Calculations on sulvanite Cu3NbS4 in P-43m (temperature: 300) with DFT-HSE06 yield a lattice thermal conductivity along the c axis at 300 K (BTE, HSE06) of 3.90 W/m·K. Measurements on Cu3NbS4 (P-43m) find a thermal conductivity of 2.71 W/(m K) (polycrystal, 323 K, laser flash). With DFT-HSE06, we obtain for tetragonal AgIn5Se8 in P-42m (temperature: 300) a lattice thermal conductivity along the c axis at 300 K (BTE, HSE06) of 1.42 W/m·K. Calculations on BaGeO3 in P212121 (temperature: 300) with DFT-HSE06 yield a lattice thermal conductivity along the c axis at 300 K (BTE, HSE06) of 1.02 W/m·K. With DFT-HSE06, we obtain for tetragonal AgMg2InTe4 in I-42m (temperature: 300) a lattice thermal conductivity along the c axis at 300 K (BTE, HSE06) of 3.22 W/m·K. With DFT-HSE06, we obtain for tetragonal Zn3BeTe4 in I-42m (temperature: 300) a lattice thermal conductivity along the c axis at 300 K (BTE, HSE06) of 13.32 W/m·K. With DFT-HSE06, we obtain for Cu2Al2SeS3 in C2 (temperature: 300) a lattice thermal conductivity along the c axis at 300 K (BTE, HSE06) of 5.71 W/m·K. Calculations on ilmenite-type MgGeO3 (temperature: 300) with DFT-HSE06 yield a lattice thermal conductivity along the c axis at 300 K (BTE, HSE06) of 13.66 W/m·K. With DFT-HSE06, we obtain for rhombohedral TlDyTe2 in R-3m (temperature: 300) a lattice thermal conductivity along the c axis at 300 K (BTE, HSE06) of 0.62 W/m·K. With DFT-HSE06, we obtain for orthorhombic Ba2In2O5 in Ima2 (temperature: 300) a lattice thermal conductivity along the c axis at 300 K (BTE, HSE06) of 2.68 W/m·K. With DFT-HSE06, we obtain for AgCuZnSiTe4 in I-4 (temperature: 300) a lattice thermal conductivity along the c axis at 300 K (BTE, HSE06) of 2.29 W/m·K. With DFT-HSE06, we obtain for wakefieldite (YVO4) (temperature: 300) a lattice thermal conductivity along the c axis at 300 K (BTE, HSE06) of 11.37 W/m·K. Measurements on it find a thermal conductivity of 9.5 W/(m K) (single crystal, along c, undoped, approximate literature average). With DFT-HSE06, we obtain for CaMgSiO4 olivine (temperature: 300) a lattice thermal conductivity along the c axis at 300 K (BTE, HSE06) of 6.71 W/m·K. In experiments on it, the thermal conductivity is 3.19 W/(m K) (monticellite, 298 K).